compound; space group; case; theory; result; expt.
Li2PbO3; C2/c; -; HSE06; static dielectric constant κ 32.6; -
LuLiCs2I6; Fm-3m; -; r2SCAN+rVV10; magnetic moment per atom 0.00 μB per atom; -
KSbS2; R-3m; -; r2SCAN+rVV10; "ρ_calc 3.64 g/cm3; energy relative to competing phases 64 meV atom⁻¹; crystal binding energy relative to isolated atoms 3.27 eV per atom"; KSbS2 (monoclinic, C2/c): density = 3.26 g/cm³ (X-ray density)
LuRbSe2; R-3m; -; r2SCAN+rVV10; "maximum n⁷p²/(ρv) for Brillouin scattering 271.8 10⁻⁹ m² s/kg; mean refractive index change per unit pressure 14.38 10⁻³ per GPa; stress-optical constant C_max 9.7 per TPa; maximum M2 (longitudinal acoustic mode) 9.71 10⁻¹⁵ s³/kg"; -
K4BeAs2; R-3m; -; r2SCAN+rVV10; mean atomic volume 33.7 Å³/atom; volume = 34.33 Å³/atom (diffraction)
Cs2InAlF6; Fm-3m; gap: HSE06, wavelength: 193, thickness: 500; r2SCAN with independent particles and HSE06's gap; high-frequency dielectric constant ε∞ in the independent-particle approximation 2.69; -
trigonal Rb2GeF6; -; gap: HSE06, wavelength: 589, thickness: 500; r2SCAN with independent particles and HSE06's gap, at 589 nm; "refractive index at 589 nm (for photon energies below the direct gap) 1.45; double refraction at 589 nm (if that is longer than the direct-gap wavelength) 0.010"; -
InCe; Pmmm; -; r2SCAN; "ρ_calc 7.40 g/cm3; energy relative to competing phases -30 meV atom⁻¹; crystal binding energy relative to isolated atoms 3.73 eV per atom; N(EF) 1.45 per eV per atom"; -
TlNaO2; R-3m; -; r2SCAN; calculated energy gap 1.05 eV; -
AgMg2InS4; Cm; -; r2SCAN; "modulus of rigidity 17 GPa; Young modulus 47 GPa"; -
FeTa4Si; P4/mcc; -; r2SCAN; "ρ_calc 13.99 g/cm3; energy relative to competing phases 43 meV atom⁻¹; crystal binding energy relative to isolated atoms 7.17 eV per atom; N(EF) 0.69 per eV per atom"; -
trigonal K2GeF6; -; -; r2SCAN; enthalpy of formation -3.00 eV per atom; formation enthalpy = -2603 kJ/mol (298 K)